Computed values

| Formula | Space group | measured | Functional | Result |
|---|---|---|---|---|
| LuRh3 | Pm-3m, No. 221 | - | r2SCAN+rVV10 | formation energy from the elements -0.58 eV/atom |
| Zr6OsPb2 | P-62m, No. 189 | - | anisotropic Eliashberg theory in PBEsol | anisotropic Eliashberg Tc 7.6 K |
| BiI3 | R-3c, No. 167 | BiI3 (R-3): volume 42.23 Å³/atom (diffraction) | r2SCAN+rVV10 | cell volume per atom 41.7 Å3/atom |
| PbSnI4 | Pmm2 | - | HSE06+D3 | cell volume per atom 40.3 Å3/atom |
| Cu2Au2Sn5 | R3m | - | r2SCAN+rVV10, from the optical spectrum | plasma frequency of the Drude term 7.67 eV |
| NaBaAs | P-62m, No. 189 | - | HSE06 hybrid DFT | calculated minimum vertical gap between the valence and conduction bands 1.36 eV |
| Na2LiAuTe2 | Ibam, No. 72 | - | r2SCAN meta-GGA | formation energy from the elements -0.88 eV/atom |
| Pb2MgWO6 | Fm-3m | - | a calculation of effective masses (r2SCAN on HSE06's structure, without spin-orbit coupling) | r2SCAN-calculated average mh* 0.53 mₑ; electron DOS mass 2.63 mₑ; minimum directional electron effective mass 1.23 mₑ; largest principal value of the conduction-band effective mass tensor 1.23 mₑ; energy of the next band above the CBM at the same k-point, relative to the CBM 0.00 eV; density of states effective mass of holes mdh 1.21 mₑ |
| Sb(SO4)F | P-1 | - | r2SCAN+rVV10 | cell volume per atom 14.1 Å3/atom |
| ScGe2AsI2 | P3m1, No. 156 | - | r2SCAN+rVV10 | calculated band gap 0.00 eV |
| Mg9Se8I2 | P-3m1 | - | r2SCAN meta-GGA | r2SCAN-calculated ε_inf 5.43 |
| Mg3In | I4/mmm, No. 139 | - | r2SCAN meta-GGA | hyperbolic window width ΔE 0.00 eV; chroma C* 2; lightness in CIE L*a*b* colour space 93; a* (+ red, − green) 1; CIELAB b* -1; lowest plasma energy Ep over electric-field directions 6.06 eV |
| MgAg6Sn | Fm-3m | - | r2SCAN meta-GGA | density 9.05 g/cm^3; formation energy with respect to competing phases 44 meV per atom; crystal binding energy relative to isolated atoms 2.79 eV/atom; total density of states (TDOS) at EF 0.31 per eV per atom |
| Zn2PdBr6 | C2 | - | the Bethe-Salpeter equation (on r2SCAN's bands) | Bethe-Salpeter binding energy Eb of the first singlet exciton 1.230 eV; splitting between the lowest singlet and the lowest bright exciton 862 meV; exciton singlet–triplet splitting 570.6 meV |
| Li2HgSeI2 | Cmc2_1, No. 36 | - | r2SCAN+rVV10, for one domain at 0 K | magnitude of the longitudinal piezoelectric coefficient d33 along c 6.7 pC/N |
| Cs2O | Pbcn, No. 60 | Cs2O (R-3m): formation enthalpy -82.2 kcal/mol | r2SCAN+rVV10 | formation energy from the elements -1.14 eV/atom |
| ScTi2O3 | P-62m | - | r2SCAN+rVV10 | formation energy from the elements -2.89 eV/atom |
| LiLaTa2O7 | I-4m2, No. 119 | - | r2SCAN meta-GGA | formation energy from the elements -3.19 eV/atom |
| KNaCl2 | Imma | - | r2SCAN meta-GGA | cell volume per atom 26.9 Å3/atom |
| 2H-CuScO2 | - | - | r2SCAN meta-GGA | εs 12.5 |
| BaNb2O5 | Cmmm, No. 65 | - | r2SCAN meta-GGA | cell volume per atom 12.8 Å3/atom |
| RbBSe3 | P21/c | - | r2SCAN+rVV10 | calculated minimum vertical gap between the valence and conduction bands 1.96 eV |
| Y4Ni2Zn3 | P2/m | - | r2SCAN meta-GGA | cell volume per atom 20.5 Å3/atom |
| LiSH | R3m, No. 160 | - | HSE06 hybrid DFT | calculated band gap 5.01 eV |
| PtHfSe2S2 | P2/m, No. 10 | - | r2SCAN+D4 | magnetic moment 0.00 μ_B/atom |
| RbGeH3 | R3m, No. 160 | - | r2SCAN meta-GGA | density 2.93 g/cm^3; formation energy with respect to competing phases 36 meV per atom; crystal binding energy relative to isolated atoms 2.48 eV/atom |
| BaAg2S2 | P-3m1 | - | r2SCAN+rVV10 | hole effective mass in the heaviest direction 1.27 mₑ; energy separation to the next band at the valence band maximum 0.00 eV; smallest vertical gap to the next band up among states near the conduction band edge 1.64 eV; minimum splitting between the top two valence bands near the VBM 0.00 eV |
| SnSiP | P-3m1, No. 164 | - | r2SCAN meta-GGA | rms electron velocity at the Fermi level 9.88 10⁵ m/s; difference between the maximum and minimum plasma frequencies (r2SCAN) 5.21 eV |
| NaOsO3 | Pm-3m, No. 221 | - | r2SCAN meta-GGA | formation energy from the elements -1.39 eV/atom |
| LaCI | C2/m, No. 12 | - | r2SCAN meta-GGA | density 5.19 g/cm^3; crystal binding energy relative to isolated atoms 5.37 eV/atom; total density of states (TDOS) at EF 0.32 per eV per atom |
| RbNbWO6 | Imma, No. 74 | - | HSE06 hybrid DFT | calculated minimum vertical gap between the valence and conduction bands 4.37 eV |
| half-Heusler HfCoSb | - | - | r2SCAN meta-GGA | electron DOS mass 3.67 mₑ; minimum directional electron effective mass 1.30 mₑ; largest principal value of the conduction-band effective mass tensor 1.30 mₑ; energy of the next band above the CBM at the same k-point, relative to the CBM 1.11 eV; density of states effective mass of holes mdh 6.53 mₑ; minimum eigenvalue of the hole effective-mass tensor 1.21 mₑ |